DFT results

* In2Al2AsP3 in Pc, no. 7: DFT (r2SCAN) volume per atom 23.5 Å³/atom
* HfTiCl4 in Pmmn, no. 59, temperature: 300: Boltzmann equation in r2SCAN+D4 isotropic average of the lattice thermal conductivity tensor at 300 K (Boltzmann transport, r2SCAN meta-GGA) 16.98 W/(m·K), lattice thermal conductivity along the least conductive direction at 300 K (BTE, r2SCAN) 0.94 W/(m·K)
* CaRhH3 in Pm-3m: anisotropic Eliashberg theory in r2SCAN anisotropic Migdal–Eliashberg critical temperature Tc calculated with r²SCAN 0.0 K
* Rb2TiSe3 in Cmcm, no. 63: r2SCAN+rVV10 (remark: without LO-TO splitting) top zone-centre optical mode 363 1/cm
* Sr(SCN)2 in Pnnm: DFT (PBEsol) volume per atom 20.1 Å³/atom; vs measured: Sr(SCN)2 (C2/c): volume 19.12 Å³/atom (diffraction)
* La4Hf3O12 in R-3, no. 148: DFT (r2SCAN) static dielectric constant ε0 35.4
* Sc4Re5Al3 in P-6m2, no. 187: PBEsol, quasi-harmonic to first order direction-averaged linear CTE at 300 K from PBEsol 6.7 ×10⁻⁶ K⁻¹, average linear thermal expansion coefficient from 300 to 1000 K calculated with PBEsol 7.1 ×10⁻⁶ K⁻¹, thermodynamic Gruneisen parameter γth from PBEsol at T = 300 K 1.39, PBEsol thermal pressure coefficient at 300 K 3.18 MPa/K
* CeTiO4 in P4/nbm, no. 125: the Bethe-Salpeter equation (on r2SCAN's bands) BSE binding energy of the lowest singlet exciton 0.417 eV, first bright exciton energy above S1 133 meV, total oscillator strength f_tot of the first bright exciton 0.37 per nm³, f_osc (first bright exciton, optimal polarization) 0.6 per nm³, singlet–triplet energy gap ΔEST 6.8 meV
* CsCd4As3 in P4/mmm: DFT (r2SCAN) calculated density 5.95 g/cm^3
* ZrVSi in P4/nmm: DFT (PBEsol) resistivity of a square wire of width 8 nm at 300 K 34.1 μΩ-cm
* Pd3Pt5P in Cmcm: DFT (r2SCAN) magnetization M 0.00 μB per atom
* NaSc4Se5 in R3m, no. 160: r2SCAN+rVV10, for the best-conducting or the mean polarisation energy of the lowest-lying plasmon mode for the most conducting or the mean polarization 1.83 eV
* NbBO4 in I41/amd, no. 141: DFT (r2SCAN) static dielectric constant ε0 16.8
* RbNbOCl4 in C2, no. 5: r2SCAN+rVV10 (remark: without LO-TO splitting) top zone-centre optical mode 752 1/cm
* In4TeSe3 in P3m1, no. 156: hybrid DFT (HSE06) theoretical energy gap 0.98 eV
* AgIrO2 in R-3m, no. 166: r2SCAN, of the electrons alone, at long wavelengths linear birefringence 0.190, index of refraction 3.260